CuAu-I Ga0.5Al0.5As, +1% equibiaxial strain in (001) by DFT-PBE → volume 24 Å³/atom
GeSi2O6 (C2), +2.4% biaxial strain in the (001) plane, other dimensions held by rigid-ion Morse (force field) → energy relative to the unstrained cell 3.547 meV/atom, mean in-plane stress, positive in tension 1.638 GPa
SrHfO3 (P4/mbm) by LAK (remark: doubtful: it includes the strain energy of another functional's geometry) → formation energy -3.8 eV/atom [measured: SrHfO3 (Pnma): formation enthalpy -1784 kJ/mol (298 K, Kubaschewski's thermochemical tables)]
germanium (Ge), at a pressure of 1.5 GPa by DFT-PBE → shear modulus (Hill average) 45.56 GPa, Young's modulus (Hill average) 110.6 GPa, elastic constant C11 109.9 GPa, elastic constant C12 41.58 GPa, elastic constant C44 55.23 GPa [measured: Ge (Fd-3m) at ambient pressure: shear modulus 54.8 GPa, Young's modulus 128 GPa, C11 128.9 GPa (single crystal, 300 K), C12 48.23 GPa (single crystal, 298 K); Ge (diamond, Fd-3m) at ambient pressure: C44 68 GPa (300 K)]
ordered Sn0.1Si0.9 (#44) by GFN1-xTB (tight binding) → shear modulus (Hill average) 41.72 GPa, Young's modulus (Hill average) 107.3 GPa, Poisson's ratio (Hill average) 0.285, Vickers hardness (empirical estimate) 6.300 GPa, longitudinal speed of sound in a polycrystal 7.157 km/s
lead sulfide (PbS), two-dimensional structure by DFT-PBEsol → mean distance to the nearest neighbour 2.662 Å, height between the outermost atoms 2.804 Å, lattice constant a 4.167 Å, mean distance from the Pb site to its 3 nearest neighbours 2.854 Å
δ′-niobium nitride by DFT (r2SCAN) → volume 11 Å³/atom [measured: volume 10.55 Å³/atom (diffraction)]
Co16Ta6Ge7 (#225) by DFT-PBE → volume 13 Å³/atom
carbon (C), two-dimensional structure, -1% in-plane uniaxial strain perpendicular to the shortest lattice vector by LCBOP (force field) → energy relative to the unstrained cell 2.610 meV/atom, uniaxial stress, positive in tension -3.209 N/m
cesium strontium chloride (CsSrCl3) (#63) by DFT-PBEsol → volume 33 Å³/atom
ordered Sr0.5Ca0.5TiO3 (#121), +1.6% (001) biaxial strain, out-of-plane dimension fixed by DFT (LDA) (remark: doubtful) → hole mass (harmonic mean over directions) 1.787 m_e
CaSeS (#9) by MACE-MPA-0 (machine-learned potential) → volume 25 Å³/atom